[PBEsol] YIn2AlN4 [No. 6]: computed band gap = 0.7 eV
[PET-OMat-S (machine-learned potential)] RuMoCN [No. 38]: energy of formation = 0.1 eV per atom
[optB88-vdW] TiTa2Mo [No. 225] (remark: without LO-TO splitting): top optical phonon = 223 cm⁻¹
[PET-OMat-S (machine-learned potential)] W3Si4 [No. 139], strained +2.25% in shear between [110] and [001] (remark: without LO-TO splitting): top optical phonon = 415 cm⁻¹
[BEEF-vdW] Nb2PtAl3 [No. 65], ε_biax = +2% in the (001) plane: computed band gap = 0.0 eV
[PET-MAD-S 1.6+D3(BJ) (machine-learned potential)] stannite Cu2HgSiTe4 [No. 121], ε_biax = +2% in the (110) plane: lowest optical phonon at the zone centre (negative if imaginary) = 34.51 cm⁻¹
[HISS] tin disulfide [No. 58], at the lattice parameters of PbS2: computed smallest direct gap = 1.481 eV [measured: unstrained SnS2 (P-3m1): smallest direct gap = 2.88 eV (optical measurement)]
[PBEsol] monoclinic zinc tungstate, uniaxial strain ε = +2% along [010]: volume = 11 Å³ per atom [measured: unstrained ZnWO4 (P2/c): volume = 11.03 Å³/atom (diffraction)]
[LDA] galena (PbS) [Fm-3m], +1.5% uniaxial strain along [110]: computed band gap = 0.0 eV [measured: unstrained PbS (cubic, Fm-3m): band gap = 0.41 eV (298 K)]
[PBEsol] In4GaAs4Sb [No. 160], at the lattice parameters of In4GaP4Sb: lowest optical phonon at the zone centre (negative if imaginary) = 17.87 cm⁻¹
[PBEsol] Si4C3Ge [No. 215], ε_biax = +0.5% in the (001) plane: volume = 13 Å³ per atom
[evGW@r²SCAN] AuAlS2 [R-3m]: computed band gap = 2.6 eV
[r²SCAN+rVV10] ReMoB2 [No. 38]: volume = 10 Å³ per atom
[r²SCAN+D3(BJ)-ATM] ZnHfPtPd [No. 216], at the lattice parameters of MgHfPtPd: computed band gap = 0.0 eV
[HSE06] Co2MnNiB2 [No. 42]: net moment = 1.2 μB per atom
[r²SCAN+D3(BJ)-ATM] V5Al [No. 65], at the lattice parameters of Nb5Al: density of states within about 0.2 eV of the Fermi level = 1.334 states/eV per atom